With PBE, we obtain for BST 50/50 [No. 123] a volume of 12.7 Å³ per atom. With PBEsol, we obtain for Mg2CdZnO4 [No. 12] a volume of 10.5 Å³ per atom. With PBE, we obtain for ordered Sn0.2Ge0.2Si0.6 [No. 160] (-1% isotropic strain within the (0001) plane) a volume of 23.7 Å³ per atom. With PBE, we obtain for tetragonal lead titanium oxide (-0.8% [001] uniaxial strain) a volume of 14.0 Å³ per atom. Experiment gives unstrained PbTiO3 (P4mm) a volume of 12.66 Å³/atom (90 K, diffraction). Calculations on CuZnSn2O6 [No. 146] with PBE yield a volume of 11.9 Å³ per atom. With PBE, we obtain for La2CoIn5Ga5 [No. 119] a volume of 23.8 Å³ per atom. With GFN1-xTB (tight binding), we obtain for fcc copper a volume of 14.0 Å³ per atom. Experimentally, it has a volume of 11.81 Å³/atom (diffraction). Calculations on aluminium [No. 225] with EAM (force field) yield a volume of 16.6 Å³ per atom. Measurements on it find a volume of 16.41 Å³/atom (diffraction). With SevenNet-l3i5 (machine-learned potential), we obtain for FeCo3 [No. 25] a volume of 10.9 Å³ per atom. Calculations on ordered Hf0.25Ti0.75O2 [No. 121] with PBEsol yield a volume of 10.0 Å³ per atom. With LDA, we obtain for Au2ZnSnO4 [No. 164] a volume of 13.5 Å³ per atom. With r2SCAN, we obtain for RbAgIn2Br8 [P-1] a volume of 31.6 Å³ per atom. Calculations on 4H-germanium (pressurized to 8 GPa) with PBE+D3(BJ) yield a volume of 21.1 Å³ per atom. In experiments on Ge (Fd-3m) at ambient pressure, the volume is 22.64 Å³/atom (298 K, diffraction). Calculations on InNbS4 [P-6m2] (+0.8% biaxial strain in the (0001) plane) with PBE+D3(BJ) yield a volume of 20.2 Å³ per atom. Calculations on Si4GeCSn2 [Cm] (-0.75% biaxial strain in the (001) plane) with PBEsol yield a volume of 20.5 Å³ per atom. Calculations on Ba2BiTaO6 [R-3] with PBEsol yield a volume of 15.7 Å³ per atom. Calculations on SnSi2O6 [No. 21] with LDA yield a volume of 15.7 Å³ per atom. With PET-MAD-S 1.6+D3(BJ) (machine-learned potential), we obtain for TaNbO5 [No. 6] (pressurized to 8 GPa) a volume of 12.4 Å³ per atom. With PET-MAD-S 1.6 (machine-learned potential), we obtain for ZrSiN2 [No. 123] a volume of 11.3 Å³ per atom. Calculations on RuNi3Ge2Si2 [Pm] with revTPSS yield a volume of 12.8 Å³ per atom. Calculations on ZrSiTe [P4/nmm] with rev-vdW-DF2 yield a volume of 22.4 Å³ per atom. Experimentally, ZrSiTe (P4/nmm) has a volume of 21.58 Å³/atom (diffraction). Calculations on platinum(IV) sulfide [No. 164] with GFN1-xTB (tight binding) yield a volume of 16.1 Å³ per atom. In the lab, PtS2 (P-3m1) shows a volume of 18.26 Å³/atom (diffraction). With GFN1-xTB (tight binding), we obtain for titanium [No. 191] a volume of 18.2 Å³ per atom. Measurements on Ti (P63/mmc) find a volume of 17.66 Å³/atom (diffraction). Calculations on CuAu-type copper indium selenide (-1% isotropic strain within the (001) plane) with PBEsol yield a volume of 24.0 Å³ per atom. Experiment gives unstrained CuInSe2 (I-42d) a volume of 24.24 Å³/atom (diffraction). Calculations on AlB2Sb3 [No. 38] with rVV10 yield a volume of 26.6 Å³ per atom. Calculations on KF [Fm-3m] with PBEsol yield a volume of 18.6 Å³ per atom. Experimentally, KF (Fm-3m) has a volume of 19.11 Å³/atom (diffraction). Calculations on Zn2SSe [P-4m2] with RPBE+D3 yield a volume of 21.2 Å³ per atom. Calculations on InPbSi [No. 194] with SCAN yield a volume of 24.3 Å³ per atom. With PBE+U, we obtain for Cs2MgMnF6 [No. 160] a volume of 17.4 Å³ per atom. With SCAN, we obtain for C [Fd-3m] a volume of 5.6 Å³ per atom. When C (Fd-3m) is measured, the volume is 5.67 Å³/atom (diffraction). With SevenNet-l3i5 (machine-learned potential), we obtain for Ta2VN3 [No. 155] a volume of 10.4 Å³ per atom. Calculations on In2GaAlSe6 [No. 187] with PBE+D3(BJ) yield a volume of 25.0 Å³ per atom.